Calculated properties

Bi2Se2Te in R3m | r2SCAN+D4 | calculated band gap: 0.68 eV [experiment: Bi2Se2Te (alloy, R-3m): band gap = 0.25 eV (ARPES at 10-80 K)]
Mg-Y-Al compound Mg2Y3Al in P-3m1, Au atom occupying a Mg lattice site (AuMg), 1/12 substitution | optB88-vdW (remark: doubtful: it includes the strain energy of another functional's geometry) | energy of substitution: -1.55 eV
Mn-Fe-Co compound Mn2Fe2Co in Fmmm, (010) facet, t_film = 3.9 Å | PBEsol | surface energy γ: 2.77 J m⁻²
palladium nickel telluride Pd2NiTe6 in P-31m | rev-vdW-DF2 | density of states within about 0.4 eV of the Fermi energy: 0.499 states/eV per atom
Cu-Zn-Ga compound Cu9ZnGa2 in P4/mmm | r2SCAN | density of states within about 0.4 eV of the Fermi energy: 0.275 states/eV per atom
CdSeO4 in Pmn21, (100) surface, 9.9 Å film | r2SCAN | average distance from each atom to its closest neighbor: 1.752 Å | slab thickness d between the centres of the outermost atoms: 9.204 Å | minimum interatomic distance: 1.641 Å
Zr-Ir-Ni compound Zr2Ir3Ni3 in Pmmm, Fe atom occupying an Ir lattice site (FeIr) (site 3 of 3), 16.7% Fe doping | PBEsol | density of states within about 0.4 eV of the Fermi energy: 0.801 states/eV per atom | spin polarization near EF: -18.49 % | total spin magnetic moment of the cell: 3.418 Bohr magnetons | largest on-site spin moment: 2.244 Bohr magnetons
Sr-Pd compound Sr2Pd3 in Cmce, (110) facet, t_film = 9.7 Å | r2SCAN | average distance from each atom to its closest neighbor: 2.788 Å | slab thickness d between the centres of the outermost atoms: 8.626 Å | minimum interatomic distance: 2.619 Å
Ti-Mo compound Ti4Mo3 in C2/m | EAM (force field) | shear modulus (VRH average): 69.28 GPa | isotropic Young's modulus in the Voigt–Reuss–Hill (VRH) scheme: 179.3 GPa | Hill-averaged Poisson ratio: 0.294 | longitudinal wave speed cL in a polycrystal: 5.920 km s⁻¹ | polycrystalline transverse sound velocity: 3.195 km s⁻¹ | Debye temperature derived from elastic moduli: 414.9 K
CaPb4Te5 in I4/m | HSE06 | atomic volume: 34.3 Å³/atom
cobalt phosphosulfide (CoPS) in Pmn21, (100) facet, t_film = 13.4 Å | HISS (remark: doubtful: it includes the strain energy of another functional's geometry) | surface energy γ: 1.89 J m⁻²
cubic perovskite thallium manganese chloride in Pm-3m, In atom occupying a Mn lattice site (InMn), 1/6 substitution | HISS | calculated largest Eg near the Fermi energy: 1.542 eV | calculated energy separation between the highest filled and lowest empty states: 0.818 eV | total spin magnetic moment of the cell: 4 Bohr magnetons | largest on-site spin moment: 4.596 Bohr magnetons
strontium tin sulfide SrSnS2 in Pmn21 | HSE06 | average electron effective mass: 0.21 m0
yttrium scandium indium nitride YSc2In3N6 in Pmm2, neutral missing In atom (VIn) (site 3 of 3), 24 atoms/cell | HSE06 | calculated largest Eg near the Fermi energy: 1.532 eV | calculated energy separation between the highest filled and lowest empty states: 0.000 eV | total spin magnetic moment of the cell: 3 Bohr magnetons | largest on-site spin moment: 0.467 Bohr magnetons
PbSr2C3O9 in C2 | r2SCAN | formation energy: -2.12 eV/atom
Cu2HgSnSeTe3 in Cm | HSE06 | density of states within about 0.4 eV of the Fermi energy: 0.037 states/eV per atom